Computed values

iron antimonate in F222 by r2SCAN (remark: doubtful: it includes the strain energy of another functional's geometry) -> formation energy -1.56 eV/atom
platinum silicide in Pmmn by MACE-MPA-0 (machine-learned potential) -> formation energy -0.61 eV/atom [observed: PtSi (Pnma): formation enthalpy = -120 kJ/mol (298.15 K)]
PbAl2HfO6 in R32 by r2SCAN -> formation energy -2.78 eV/atom
K2PbIF6 in Fm-3m by PBEsol -> formation energy -1.93 eV/atom
TiSiCSn in Pmn2_1 by r2SCAN (remark: doubtful: it includes the strain energy of another functional's geometry) -> formation energy 0.12 eV/atom
AsSbCl3I3 in P3 by r²SCAN+D3(BJ) (remark: doubtful: it includes the strain energy of another functional's geometry) -> formation energy -0.72 eV/atom
barium monosilicide in Cmcm by r²SCAN+D4 (remark: doubtful: it includes the strain energy of another functional's geometry) -> formation energy -0.52 eV/atom [observed: formation enthalpy = -100.2 kJ/mol (powder, Knudsen effusion vapour pressures)]
Cd2SnCuO4 in P4mm by PBE+D3 -> formation energy -0.81 eV/atom
BaTiAg2Sb4 in P4mm by PBEsol -> formation energy -0.28 eV/atom
Fe2MnPtB4 in Pm by MACE-MPA-0 (machine-learned potential) -> formation energy -0.23 eV/atom
WTiMo2Se8 in Pmm2 by rev-vdW-DF2 -> formation energy -0.70 eV/atom
Pb2ZrTiO6 in P4/mmm by r2SCAN (remark: doubtful: it includes the strain energy of another functional's geometry) -> formation energy -2.64 eV/atom
Bi4Sb in I4/mmm by PET-OMAD-S (machine-learned potential) -> formation energy 0.09 eV/atom
IrCo2Ni in P2_1/m by PBEsol -> formation energy 0.04 eV/atom
Hf2MoN3 in Immm by PET-OMat-S (machine-learned potential) -> formation energy -1.32 eV/atom
TaAlCSi in R3m by PBEsol (remark: doubtful: it includes the strain energy of another functional's geometry) -> formation energy -0.23 eV/atom
NbTiCr2N2 in P4mm by PET-OMat-S (machine-learned potential) -> formation energy -0.90 eV/atom
CsKGe2Cl6 in P4/mmm by PBE (remark: doubtful: it includes the strain energy of another functional's geometry) -> formation energy -1.33 eV/atom
Sc2AlP3 in P-6m2 by PBEsol -> formation energy -1.00 eV/atom
MgCd2ZnO4 in Cm by PBEsol -> formation energy -1.52 eV/atom
KLiH2Te2 in Pm by MACE-MPA-0 (machine-learned potential) -> formation energy -0.50 eV/atom
WMoSe3Te in P3m1 by LDA (remark: doubtful: it includes the strain energy of another functional's geometry) -> formation energy -0.53 eV/atom
GaBAsSb in P3m1 by PET-OMAD-S (machine-learned potential) -> formation energy 0.23 eV/atom
RuNi3Si4 in Pm by MACE-MPA-0 (machine-learned potential) -> formation energy -0.53 eV/atom